Calculated properties

B2 TiRu by PBEsol => cell parameter a 3.047 Å, theoretical density 8.745 g/cm3, mean nearest-neighbour distance 2.639 Å; vs experiment: a = 3.067 Å (diffraction)
ordered Mg<sub>0.25</sub>Cd<sub>0.5</sub>Hg<sub>0.25</sub>Te [Amm2] by r²SCAN => cell parameter a 4.632 Å, b 9.234 Å, c lattice constant 13.07 Å, theoretical density 5.704 g/cm3, mean nearest-neighbour distance 2.822 Å
As1 Ir2 Sb1 Se2 [P2<sub>1</sub>], ε_[001] = -2.25%, uniaxial by r²SCAN => cell parameter a 6.132 Å, b 6.132 Å, c lattice constant 5.977 Å, theoretical density 10.92 g/cm3, mean nearest-neighbour distance 2.491 Å, min. Sb–1NN distance 2.554 Å
Cd1 Pb3 Se4 [C2/m], biaxial ε<sub>∥</sub> = -1.5%, (010) plane by r²SCAN => cell parameter a 13.97 Å, b 4.341 Å, c lattice constant 7.336 Å, theoretical density 7.966 g/cm3, mean nearest-neighbour distance 2.906 Å, min. Pb–1NN distance 2.956 Å
Ag1 Si3 Sr1 [I4mm], biaxial ε<sub>∥</sub> = +2.4%, (110) plane by r²SCAN => cell parameter a 4.396 Å, c lattice constant 10.49 Å, theoretical density 4.586 g/cm3, mean nearest-neighbour distance 2.698 Å, min. Ag–1NN distance 2.597 Å, distance from silver to the furthest atom in its first coordination sphere 2.610 Å
Al2 Cu1 Ni1 Pt2 Ti2 [P-4m2], 5 GPa by PBEsol => cell parameter a 4.255 Å, c lattice constant 6.002 Å, theoretical density 10.12 g/cm3, mean nearest-neighbour distance 2.595 Å, min. Ti–1NN distance 2.587 Å, distance from titanium to the furthest atom in its first coordination sphere 2.621 Å
zinc-blende GaSb [F-43m] by HSE06 => cell parameter a 6.140 Å, theoretical density 5.496 g/cm3, mean nearest-neighbour distance 2.659 Å, mean bond length at the Sb site for 4-fold coordination 2.659 Å; vs experiment: a = 6.096 Å (zincblende, 298 K), density = 5.6137 g/cm³ (single crystal, 298 K)
Co4 Ni1 Pt1 [P6/mmm], 12 GPa by r²SCAN => cell parameter a 3.974 Å, c lattice constant 4.912 Å, theoretical density 12.10 g/cm3, mean nearest-neighbour distance 2.348 Å, min. Co–1NN distance 2.294 Å, distance from cobalt to the furthest atom in its first coordination sphere 2.627 Å
Ga5AlN2As4 [P3m1] by r²SCAN => cell parameter a 3.758 Å, c lattice constant 18.44 Å, theoretical density 5.178 g/cm3, mean nearest-neighbour distance 2.211 Å
BaMgAu [P4/nmm] by r²SCAN => cell parameter a 4.463 Å, c lattice constant 9.254 Å, theoretical density 6.462 g/cm3, mean nearest-neighbour distance 3.009 Å
Co5 Zr1 [F-43m] by r²SCAN => cell parameter a 6.719 Å, theoretical density 8.448 g/cm3, mean nearest-neighbour distance 2.509 Å, mean bond length at the Co site for 6-fold coordination 2.458 Å
rubidium hexachlorozirconate (Rb<sub>2</sub>ZrCl<sub>6</sub>) [R-3] by r2SCAN+D3(BJ) => cell parameter a 7.133 Å, c lattice constant 17.47 Å, theoretical density 3.073 g/cm3, mean nearest-neighbour distance 2.706 Å, min. Zr–1NN distance 2.468 Å, distance from zirconium to the furthest atom in its first coordination sphere 2.468 Å; vs experiment: Rb2ZrCl6 (Fm-3m): density = 2.94 g/cm³ (298 K)
ordered Hf<sub>0.75</sub>Ti<sub>0.25</sub>Se<sub>1.25</sub>Te<sub>0.75</sub> [P3m1] by r2SCAN+rVV10 => cell parameter a 3.773 Å, c lattice constant 25.69 Å, theoretical density 7.133 g/cm3, mean nearest-neighbour distance 2.710 Å
Br4 In1 K3 [I4/mmm] by r²SCAN => cell parameter a 6.608 Å, c lattice constant 13.25 Å, theoretical density 3.167 g/cm3, mean nearest-neighbour distance 3.299 Å, min. In–1NN distance 3.304 Å, distance from indium to the furthest atom in its first coordination sphere 3.334 Å
Cl6 Cs2 Mg1 Pb1 [Fm-3m] by HSE06 => cell parameter a 10.76 Å, theoretical density 3.785 g/cm3, mean nearest-neighbour distance 2.810 Å
B1 In2 P3 [I-4m2], biaxial ε<sub>∥</sub> = -1.5%, (001) plane by r²SCAN => cell parameter a 3.714 Å, c lattice constant 17.42 Å, theoretical density 4.608 g/cm3, mean nearest-neighbour distance 2.302 Å, min. B–1NN distance 2.130 Å, distance from boron to the furthest atom in its first coordination sphere 2.130 Å
lanthanum oxytelluride (La<sub>2</sub>O<sub>2</sub>Te) [I4/mmm], ε_[110] = +0.75%, uniaxial by r²SCAN => cell parameter a 4.140 Å, c lattice constant 13.12 Å, theoretical density 6.462 g/cm3, mean nearest-neighbour distance 2.627 Å, min. Te–1NN distance 3.586 Å, distance from tellurium to the furthest atom in its first coordination sphere 4.467 Å; vs experiment: unstrained La2O2Te (I4/mmm): a = 4.119, c = 13.085 Å (powder X-ray diffraction)
ordered In<sub>0.2</sub>Ga<sub>0.8</sub>As<sub>0.2</sub>Sb<sub>0.8</sub> [R3m] by r²SCAN => cell parameter a 4.333 Å, c lattice constant 53.25 Å, theoretical density 5.499 g/cm3, mean nearest-neighbour distance 2.619 Å
W3S8O [Cmmm], at 4 GPa by r²SCAN => cell parameter a 8.951 Å, b 15.44 Å, c lattice constant 4.368 Å, theoretical density 4.532 g/cm3, mean nearest-neighbour distance 2.244 Å, min. O–1NN distance 2.184 Å
Cs1 Hg2 [Imma] by r²SCAN => cell parameter a 5.636 Å, b 8.740 Å, c lattice constant 9.334 Å, theoretical density 7.716 g/cm3, mean nearest-neighbour distance 3.352 Å
Al5 As3 In1 P3 [P3m1], biaxial ε<sub>∥</sub> = -2%, (0001) plane by HSE06 => cell parameter a 3.910 Å, c lattice constant 19.81 Å, theoretical density 3.593 g/cm3, mean nearest-neighbour distance 2.400 Å, min. P–1NN distance 2.369 Å, distance from phosphorus to the furthest atom in its first coordination sphere 2.386 Å
Pd1 Rh2 Ti1 [P4/mmm] by r²SCAN => cell parameter a 3.882 Å, c lattice constant 3.763 Å, theoretical density 10.55 g/cm3, mean nearest-neighbour distance 2.703 Å
Hf1 N2 Sc1 [P4/mmm] by r²SCAN => cell parameter a 3.186 Å, c lattice constant 4.499 Å, theoretical density 9.146 g/cm3, mean nearest-neighbour distance 2.249 Å, d<sub>min</sub>(Sc–any atom) 2.249 Å
Ag1 Na1 Si1 Te4 Zn1 [I-4] by HSE06 => cell parameter a 6.729 Å, c lattice constant 11.19 Å, theoretical density 4.816 g/cm3, mean nearest-neighbour distance 2.643 Å